DFT results

Task: estimate the HSE06 result for trigonal BaPdWO6 [P312].
Answer: theoretical Eg (direct) 3.12 eV, theoretical Eg (with SOC) 3.00 eV and theoretical Eg^dir (with SOC) 3.04 eV

Task: estimate the HSE06 result for monoclinic lithium platinate [C2/m].
Answer: theoretical Eg (direct) 3.81 eV, theoretical Eg (with SOC) 3.72 eV and theoretical Eg^dir (with SOC) 3.78 eV
In experiments on it, the band gap is 2.3 eV (UV-visible reflectance).